Computed values

At the LDA level, Sr₂CuAgZn (space group Cm, no. 8) (remark: doubtful: it includes the strain energy of another functional's geometry) shows an energy of mixing from Sr2Cu2Zn and Sr2Ag2Zn in the Immm structure of 7.058 meV/atom.
Experimentally, AgCNS (C2/c) has a band gap of 3.4 eV (powder, nanostructure, diffuse reflectance). According to GW (G₀W₀@r²SCAN), a substitutional Co impurity at the Ag site (Co_{Ag}) in orthorhombic AgCNS (site fraction 1/8) has a computed widest gap near the Fermi level of 1.645 eV and a computed gap between filled and empty levels of 1.645 eV.
At the HSE12 level, the (010) surface of In2AlP3 (space group Cm) (18.3 Å film) shows an ionization energy of 5.9 eV.
At the SG4 level, Sc2PS (space group Pmmn) shows a computed band gap of 0.0 eV.
At the HSE06 level, CsRbAg6S4 (space group C2/m) shows a density of 4.209 g/cm³, a mean distance to the nearest neighbour of 2.610 Å, a lattice constant a of 16.35 Å, a lattice constant b of 5.977 Å, a lattice constant c of 10.34 Å and a β of the conventional cell of 129.1 °.
According to HSE06, CaLa₂ThN₄ (space group I4/mmm, no. 139) has a computed smallest direct gap of 1.126 eV.
According to r2SCAN, a (010)-oriented surface of FeCr₂S₄ (space group C2/m, no. 12) (4.7 Å thick film) (remark: doubtful: the reference from which the result counts may be unsound) has a surface energy of 0.2 J/m2.
At the rVV10 level, a neutral Cu interstitial in AuSb2F12 (space group P-1) (30-atom cell) shows a density of states within about 0.4 eV of the Fermi level of 0.174 states/eV per atom, a spin polarisation near the Fermi level of -57.98 %, a net spin moment of the cell of 1 μB and a largest spin moment on one atom of 0.387 μB.
According to r²SCAN+D3(BJ), a nanosheet of PdSnS₄ (space group P2/m, no. 10) (1L) has a computed band gap of 1.0 eV.
According to optB88-vdW, a (11-20)-oriented film of PdAgSn₂ (thickness ≈ 10 Å, Sb substituted for the outermost Sn) has a work function of 4.7 eV.
According to r2SCAN, a substitutional Rh impurity at the W site (Rh_{W}) in α-WO₃ (space group P4/nmm, no. 129) (site fraction 1/8) has a net spin moment of the cell of 3 μB and a largest spin moment on one atom of 0.967 μB.
At the r2SCAN level, a substitutional Sn impurity at the Mg site (Sn_{Mg}) in Ca₄MgAg₅ (space group P4/mmm, no. 123) (site fraction 1/4) shows a density of states within about 0.4 eV of the Fermi level of 0.518 states/eV per atom.